{"compound": "β-Ga2O3", "space_group": "C2/m, #12", "method": "PW91", "remark": "doubtful: it includes the strain energy of another functional's geometry", "heat of formation [eV/atom]": -1.82, "observed": "formation enthalpy = -1090 kJ/mol (monoclinic beta)"}
{"compound": "AlB2-type ZrB2", "space_group": "P6/mmm", "system": "(11-20) surface, 7.9 Å film", "method": "r2SCAN+rVV10", "workfunction [eV]": 4.04, "observed": "ZrB2 (P6/mmm): work function = 3.69 eV (extrapolated to 0 K from linear high-temperature dependence)"}